rhombohedral CdGe5Te6 (R3m), no spin by r²SCAN+rVV10 -> V/N 28.1 Å^3/atom
cubic Na6HS2F (Fm-3m) by r²SCAN+rVV10 -> V/N 16.6 Å^3/atom
monoclinic LiSi2P3 (Cc) by r²SCAN+rVV10 -> V/N 18.7 Å^3/atom
BaIn2P2 (P63/mmc) by DFT (r2SCAN) -> V/N 28.1 Å^3/atom; vs experiment: BaIn2P2 (P21/m): volume 26.92 Å³/atom (90 K, diffraction)
hexagonal NaPd3Tl5 (P6/mmm) by DFT (r2SCAN) -> V/N 24.2 Å^3/atom
O3-sodium titanium disulfide (R-3m) by DFT (r2SCAN) -> V/N 18.4 Å^3/atom; vs experiment: volume 17.87 Å³/atom (diffraction)
orthorhombic SrZn(CN2)2 (Cmc21) by DFT (r2SCAN) -> V/N 14.3 Å^3/atom
tetragonal CaBe3Zn (I4mm) by DFT (r2SCAN) -> V/N 14.7 Å^3/atom
LiGaSe2 (I-42d) by DFT (r2SCAN) -> V/N 23.3 Å^3/atom; vs experiment: LiGaSe2 (Pna21): volume 22.98 Å³/atom (diffraction)
rhombohedral La2CeO5 (R-3m) by DFT (r2SCAN) -> V/N 15.3 Å^3/atom
cubic PtCd4 (Im-3m) by DFT (PBEsol) -> V/N 23.6 Å^3/atom
orthorhombic Cs2GeCl4 (Pnma) by r²SCAN+rVV10 -> V/N 33.1 Å^3/atom
anti-K2NiF4-type K4OBr2 by r²SCAN+rVV10 -> V/N 30.4 Å^3/atom; vs experiment: volume 31.25 Å³/atom (diffraction)
tetragonal SnI2Cl6 (I4/m) by optB86b-vdW -> V/N 32.1 Å^3/atom
Tl2BaSe2 (P-3m1) by r²SCAN+rVV10 -> V/N 34.5 Å^3/atom
cubic Nb4Tc3Pd (Im-3m) by r²SCAN+rVV10 -> V/N 16.0 Å^3/atom